DFT results

Compound & Space group & System & Theory & Remark & Result & measured \\
\hline
wolframite-type magnesium tungstate & P2/c & - & rVV10 & - & atomic volume 11.3 A^3/atom & volume 10.98 Å³/atom (diffraction) \\
tetragonal B3 Cr5 & I4/mcm & - & AM05 & - & magnetization M 0.00 μ_B/atom & - \\
orthorhombic α-copper(I) thiocyanate & - & with r2SCAN cell and atomic positions & HSE06 with spin-orbit coupling & - & computed smallest direct band-gap energy E$_{g}$,dir 3.75 eV & CuSCN (rhombohedral beta-CuSCN, R3m): smallest direct gap 3.84 eV (film, UV-vis absorption) \\
rock-salt uranium monoxide & - & - & vdW-DF-cx & - & lattice parameter along the a axis 4.811 angstrom & a = 4.93 Å (rock salt, sample also contained U) \\
alpha-iron tetraphosphide & - & - & PBE0 & - & E$_{form}$ -0.30 eV atom⁻¹ & - \\
A15 Mo$_{3}$Ga & - & - & HSE06 & - & E$_{form}$ -0.18 eV atom⁻¹ & formation enthalpy -66.4 kJ/mol (powder, high-temperature direct synthesis calorimetry) \\
tetragonal Ba1 Mn2 P2 & I4/mmm & - & vdW-DF2 & in its own antiferromagnetic order & magnetization M 0.00 μ_B/atom & - \\
tetragonal Eu1 Ge1 Li2 S4 & I-42m & - & B3LYP & - & local spin moment on Eu 6.92 μ_B & - \\
L12 ZrRh$_{3}$ & - & - & rVV10 & - & C33 304 GPa; C44 137 GPa; C66 137 GPa & - \\
B2 ZrCo & Pm-3m & - & HSEsol & - & atomic volume 16.5 A^3/atom & volume 16.09 Å³/atom (diffraction) \\
orthorhombic Ba4 O10 Ru3 & Cmce & - & optB88-vdW & - & incompressibility 107 GPa & bulk modulus 113.3 GPa (X-ray diffraction to 5.4 GPa) \\
ZrIr & Pm-3m & - & AM05 & - & local spin moment on Ir 0.00 μ_B & - \\
layered cesium antimony iodide & - & - & MS2 & - & atomic volume 47.2 A^3/atom & volume 45.73 Å³/atom (diffraction) \\
pyrite-type ruthenium dioxide & - & - & revPBE & - & magnetization M 0.00 μ_B/atom & - \\
hexagonal B2 Nd3 Ni13 & P6/mmm & - & vdW-DF2 & - & E$_{form}$ -0.38 eV atom⁻¹ & - \\
L21 Ni$_{2}$VGa & - & - & PBE+D3 & - & atomic volume 11.8 A^3/atom & volume 12.23 Å³/atom (diffraction) \\